compound & space group & theory & result & expt. \\
\hline
triclinic C9H12O8Zn & P-1 & r2SCAN+rVV10 & stiffness coefficient c44 21.2 GPa; stiffness coefficient c55 9.3 GPa; stiffness coefficient c66 9.3 GPa; stiffness coefficient c14 2.8 GPa; stiffness coefficient c15 -2.8 GPa; stiffness coefficient c16 -0.8 GPa & - \\
orthorhombic ZrSc4N5 & Immm & DFT (r2SCAN) & intensity reflection coefficient at 450 nm 26 %; intensity reflection coefficient at 550 nm 16 %; intensity reflection coefficient at 633 nm 7 %; intensity reflection coefficient at 650 nm 6 % & - \\
monoclinic Pb5S2Br6 & C2/m & r2SCAN+rVV10 & Pb–S nearest-neighbor distance 2.71 angstrom; Pb–Br nearest-neighbor distance 3.00 angstrom & - \\
triclinic C14H13N3O8 & P-1 & r2SCAN+rVV10 & heat of formation -0.36 eV/atom & - \\
trigonal CrVC & P3m1 & DFT (r2SCAN) & mean Bader charge on vanadium atoms 1.05 e; mean Bader charge on chromium atoms 0.59 e; mean Bader charge on carbon atoms -1.64 e & - \\
trigonal Ti3TeSe6 & P-3m1 & r2SCAN+rVV10 & Ti 3d partial density of states at the Fermi level per eV per Ti atom 0.33; Te 5s partial density of states at the Fermi level per eV per Te atom 0.013; Te 5p partial density of states at the Fermi level per eV per Te atom 1.40; Se 4p partial density of states at the Fermi level per eV per Se atom 0.095 & - \\
monoclinic La3CS2 & C2/c & DFT (r2SCAN) & occupation n_5d per La atom 1.9; occupation n_4f per La atom 0.2; EF-referenced center of mass of the occupied La 4f partial DOS -2.42 eV; occupation n_2p per C atom 3.2; EF-referenced center of mass of the occupied C 2p partial DOS -1.52 eV; occupation n_3p per S atom 4.6 & - \\
rhombohedral ScH6P3O12 & R3c & hybrid DFT (HSE06) & computed Eg (direct) 7.35 eV; computed band gap including spin-orbit coupling 7.35 eV & - \\
triclinic C5H11Cl2NO2PtS & P1 & r2SCAN+rVV10 & E_coh (SOC) 4.18 eV/atom & - \\
Ba3Pt2Zn3 & Cmcm & DFT (r2SCAN) & λ at the reflectance dip 450 nm; reflectance at the dip minimum 38 % & - \\
monoclinic ordered Sn0.5Ge0.5Se & P2_1/m & r2SCAN+rVV10 & electron effective mass at 24° from the normal to the bc plane 0.25 m_e; effective mass of electrons along the crystallographic b axis 0.34 m_e; me* (2° from [10−1]) 0.58 m_e & - \\
hexagonal CrP & P6_3/mmc & DFT (r2SCAN) & heat of formation -0.56 eV/atom & CrP (Pnma): formation enthalpy = -124.2 kJ/mol (298.15 K, chemical vapour transport equilibria) \\
rhombohedral CdPd4Sc3 & R-3m & DFT (r2SCAN) & plasma frequency 5.16 eV; r.m.s. Fermi speed 5.45 ×10⁵ m/s; ρ0λ product 10.7 ×10⁻¹⁶ Ω m²; lowest free-carrier plasma energy 5.13 eV; largest principal plasma frequency 5.23 eV; ρλ along the most favorable axis 10.6 ×10⁻¹⁶ Ω m² & - \\
cubic Al4ZrSc & F-43m & DFT (r2SCAN) & bare conduction-electron plasma energy Ep 2.82 eV; lowest plasmon frequency 15.78 eV; absorptance averaged over the solar spectrum in the opaque limit 41 %; VLT (10 nm film) 14 %; average interband ε₂ between 800 and 2500 nm 32 & - \\
orthorhombic ZnMg2Ba & Cmcm & DFT (r2SCAN) & L* value 83; a* 1; CIELAB b* -1; CIELAB chroma C* 2 & - \\
Ca3MgZn3 & C2/m & DFT (r2SCAN) & mean Bader charge on calcium atoms 1.31 e; mean Bader charge on magnesium atoms 1.07 e; mean Bader charge on zinc atoms -1.67 e & - \\
K2MnI2Cl2 & C2/m & r2SCAN+SOC & MCA constant 0.22 MJ/m³; MAE 0.31 meV per magnetic atom & - \\
monoclinic Ag3Ca2F8 & C2/m & DFT (r2SCAN) & product of resistivity and electron mean free path along the least favourable axis 130 ×10⁻¹⁶ Ω m²; spin polarization P of the electric current -100 % & - \\
Bi2MgO4 & C2/m & DFT (r2SCAN) & bulk modulus K 59 GPa & - \\
trigonal MoW3Te4Se4 & P3m1 & r2SCAN+rVV10 & V/N 23.0 A^3/atom & - \\
rhombohedral MgS & R3m & DFT (r2SCAN) & conduction-band density-of-states effective mass 0.28 m_e; conduction band effective density of states Nc at 300 K 3.8e+18 cm⁻³; energy separation to the next conduction band 0.25 eV; effective mass (holes) 2.0 m_e; hole DOS mass mdh 2.4 m_e; hole effective density of states (Nv) at 300 K 9.3e+19 cm⁻³ & - \\
triclinic C26H46O4 & P-1 & r2SCAN+rVV10 & conduction-band density-of-states effective mass 3.8 m_e; conduction band effective density of states Nc at 300 K 1.8e+20 cm⁻³; energy separation to the next conduction band 0.76 eV; effective mass (holes) 15 m_e; hole DOS mass mdh 9.2 m_e; hole effective density of states (Nv) at 300 K 7e+20 cm⁻³ & - \\
triclinic V6O5F19 & P1 & r2SCAN+U+rVV10 & effective hole mass mh parallel to [110] 7.0 m_e; effective hole mass mh parallel to [1−10] 14 m_e & - \\
rhombohedral Ir2Ba3O9 & R-3c & DFT (r2SCAN) & valence-band separation Ev1 − Ev2 within the VBM spin channel 0.00 eV & - \\
tetragonal Mo2NbTi & P4/mmm & DFT (r2SCAN) & V/N 16.2 A^3/atom & - \\
orthorhombic Ga4Ir4Mg3 & Immm & DFT (r2SCAN) & ε′(633 nm) 0.06; ε2 at 633 nm 20 & - \\
Mg3Pd2AuGa3 & P-62m & DFT (r2SCAN) & bare conduction-electron plasma energy Ep 5.41 eV; lowest of the three principal unscreened plasma energies 4.94 eV; lowest plasmon frequency 14.06 eV; plasmonic quality factor −ε1/ε2 at 633 nm 1.3; absorptance averaged over the solar spectrum in the opaque limit 28 %; VLT (10 nm film) 30 % & - \\
Cu2MnSnTe2S2 & C2 & r2SCAN shifted to the HSE06 gap & computed absorption edge offset above Eg 0.03 eV; optical absorption edge at 10 μm⁻¹ (direct transitions only) 1.59 eV; absorption coefficient at 589 nm from direct transitions 17 per μm; ideal solar cell efficiency for a 0.5 μm thick absorber with direct absorption only 30.1 % & - \\
tetragonal MoNb2Ta & P4/mmm & DFT (r2SCAN) & hyperbolic bandwidth 0.00 eV; average interband ε₂ between 800 and 2500 nm 25 & - \\
monoclinic Ca3Sr2Si4 & P2_1/c & DFT (r2SCAN) & magnetic moment per atom 0.08 μ_B/atom & - \\
monoclinic Au2Rb3CsP2 & Pm & r2SCAN+rVV10 & formation energy relative to the convex hull 6 meV atom⁻¹; cohesive energy per atom 2.81 eV/atom; theoretical density 5.63 g cm⁻³; formation enthalpy with spin-orbit coupling -0.557 eV/atom & - \\
cubic ZnPt2Hf & Fm-3m & DFT (r2SCAN) & ε′(633 nm) -8.4; ε2 at 633 nm 4.2 & - \\